| crystal | symmetry | measured | theory | mean atomic volume [Å3/atom] |
|---|---|---|---|---|
| ScMn6Ga6 | Imm2 | - | r²SCAN | 15.2 |
| Tl2Zr2S5 | C2/c | - | r²SCAN+rVV10 | 26.0 |
| NaCa2PuS4 | P2/m | - | r²SCAN | 23.3 |
| nickel monotelluride | P4/nmm | NiTe (P63/mmc): volume 18.45 Å³/atom (diffraction) | r²SCAN+rVV10 | 20.8 |
| LiRhTiO4 | Imma | - | r²SCAN | 10.6 |
| LiYCdBr6 | P-31c | - | r²SCAN+rVV10 | 28.6 |
| Br4 Cl2 Pt1 Tl2 | C2/m | - | r²SCAN+rVV10 | 28.0 |
| Ag2 Al5 | C2/m | - | r²SCAN | 16.3 |
| CuAgIn | Ima2 | - | r²SCAN | 17.2 |
| Au2 Ga1 Se4 Ta2 | P3m1 | - | r²SCAN+rVV10 | 20.8 |
| Ac2 Co1 O6 Pb1 | P21/c | - | r²SCAN+U | 14.4 |
| Cu5 Ga2 Sr1 | Immm | - | r²SCAN | 16.2 |
| Ca1 Ni1 Si2 | Cmcm | - | r²SCAN | 16.7 |
| Ti5Fe4Cu | P4/mmm | - | r²SCAN | 13.3 |
| Ba2Cd2O2TeS | P3m1 | - | r²SCAN+rVV10 | 25.6 |
| Sc3In2Se6 | C2/m | - | r²SCAN+rVV10 | 25.2 |